Q: What does PBEsol give for FeNi5 [Pmmm] (+2.25% shear strain between [001] and [010])?
A: The magnetic moment is 0.95 Bohr magnetons per atom.

Task: estimate the PBEsol result for GdCoGa2 [Cmmm].
Answer: magnetic moment 1.77 Bohr magnetons per atom

Task: estimate the PBEsol result for DyPtPb [F-43m] (remark: not the ground state).
Answer: magnetic moment 1.65 Bohr magnetons per atom

In experiments on PdFe (alloy, Fm-3m), the saturation moment per atom is 1.685 μB (magnetic induction).
Q: What does WC give for L10-ordered PdFe (remark: not the ground state)?
A: The magnetic moment is 0.00 Bohr magnetons per atom.

Q: What does OFR2 give for MoRu4Co3 [Cmm2] (at 4.5 GPa)?
A: The magnetic moment is 0.30 Bohr magnetons per atom.

Q: What does r²SCAN give for MoRuCo4 [F-43m]?
A: The magnetic moment is 1.27 Bohr magnetons per atom.

Task: estimate the mBEEF result for V2CoNiSi2 [P-4m2] (+1% biaxial strain in the (001) plane) (remark: doubtful).
Answer: magnetic moment 0.17 Bohr magnetons per atom

Q: What does HSE06 give for Rb2ReF6 [P-3m1]?
A: The magnetic moment is 0.33 Bohr magnetons per atom.

Q: What does r²SCAN give for ReNiSn [P-43m]?
A: The magnetic moment is 0.32 Bohr magnetons per atom.

Q: What does PBEsol give for BaMnOsO6 [P312]?
A: The magnetic moment is 0.33 Bohr magnetons per atom.

Q: What does PBE+U give for RbCoF3 [P-3m1]?
A: The magnetic moment is 0.40 Bohr magnetons per atom.

Q: What does MGGAC give for Mn2Fe5Ni [P4mm]?
A: The magnetic moment is 2.37 Bohr magnetons per atom.

Task: estimate the vdW-DF-cx result for Fe3Ni [P4/mmm].
Answer: magnetic moment 2.09 Bohr magnetons per atom

Q: What does WC give for Co3Ti2Si [P-3m1]?
A: The magnetic moment is 0.38 Bohr magnetons per atom.

Task: estimate the M08-SO result for NaFeO6I [P312] (at 5 GPa).
Answer: magnetic moment 0.22 Bohr magnetons per atom

Q: What does r2SCAN-L give for MnFe5Pd2 [Pmmm] (+2% biaxial strain in the (001) plane)?
A: The magnetic moment is 2.31 Bohr magnetons per atom.